First-principles data

La2AgN2O in C2/m | r²SCAN (remark: doubtful: it includes the strain energy of another functional's geometry) | energy of formation -1.44 eV per atom
Ag5Zn4 in I4/mmm | GGA-PBEsol | energy of formation -0.01 eV per atom
orthorhombic PtPd7Mo in #44 | EAM (force field) | shear modulus (Hill average) 45.47 GPa | Young's modulus (Hill average) 125.5 GPa | Poisson's ratio (Hill average) 0.381 | longitudinal speed of sound in a polycrystal 4.298 km/s | transverse speed of sound in a polycrystal 1.888 km/s | elastic Debye temperature 257.4 K
orthorhombic Ag3Pt5 in #38, -0.5% biaxial strain in the (001) plane | HSE | computed band gap 0.00 eV
trigonal Sn4HfSe10 in #164, -1.5% biaxial strain in the (0001) plane | rev-vdW-DF2 | computed band gap 0.33 eV
B2 TiCo in Pm-3m | EV93 | net moment 0.43 μB per atom
CuGaP2Se6 in P-31c, on the lattice of AgGaP2Se6 | rMS-RPBEl | computed smallest direct gap 0.469 eV
monoclinic chromium tritelluride in #11 | MS1 | net moment 0.50 μB per atom
Ru4CoIr7 in C2, -1.2% uniaxial strain along [010] | DFT-LDA | density of states within about 0.4 eV of the Fermi level 0.991 states/eV per atom
SrEu3Mg4 in P4/mmm | HSE | bulk modulus 20 GPa
CdSnGe2P3As in P1 | MACE-MPA-0 (machine-learned potential) | bulk modulus 39 GPa
D0a Ni3Nb | GGA-PBEsol | volume 11.9 Å³ per atom [observed: volume 12.32 Å³/atom (diffraction)]
triclinic K2Sb2SSe3 in #1 | r²SCAN | volume 32.6 Å³ per atom
monoclinic silicon tetrafluoride in #15 | HSE06+D3 | density 2.288 g/cm³ | mean distance to the nearest neighbour 1.564 Å | β of the conventional cell 117.0 ° | mean distance from the Si site to its 4 nearest neighbours 1.564 Å [observed: SiF4 (cubic, I-43m): density 2.12 g/cm³]
tetragonal Ga2CdZnSc4 in #123 | DFT-LDA (remark: doubtful: it includes the strain energy of another functional's geometry) | energy of formation -0.52 eV per atom
triclinic CoCuBr2I2 in #1 | SCAN+rVV10 | net moment 0.08 μB per atom
rhombohedral RbBrI6 in #166 | HLE16 (remark: doubtful) | median energy of the optical transitions 2.665 eV
cubic TlCaNaGe in #216 | HISS (remark: doubtful: the gap is so narrow that the bands may be crossed or inverted) | computed band gap 0.10 eV
tetragonal CuNpSbO in #129, +5.4% shear strain between [110] and [001] | WC | density of states within about 0.2 eV of the Fermi level 1.532 states/eV per atom | spin polarisation near the Fermi level 86.60 % | largest spin moment on one atom 3.181 μB
hexagonal Zn6Gd2Ca in #191 | MACE-MPA-0 (machine-learned potential) (remark: without LO-TO splitting) | top optical phonon 161 cm⁻¹
tetragonal Mo6RuNb in #123 | r²SCAN | density 10.17 g/cm³ | mean distance to the nearest neighbour 2.732 Å | lattice constant a 4.464 Å | lattice constant c 6.305 Å | mean distance from the Ru site to its 8 nearest neighbours 2.733 Å
orthorhombic AlPd6Hf in #38 | DFT-LDA | density of states within about 0.4 eV of the Fermi level 0.512 states/eV per atom
La2Cr2C3 in C2/m | r²SCAN | volume 15.2 Å³ per atom
orthorhombic Cu2AgTi in #25, on the lattice of CoAgCu2 | GGA-PBEsol (remark: doubtful) | density of states within about 0.2 eV of the Fermi level 0.373 states/eV per atom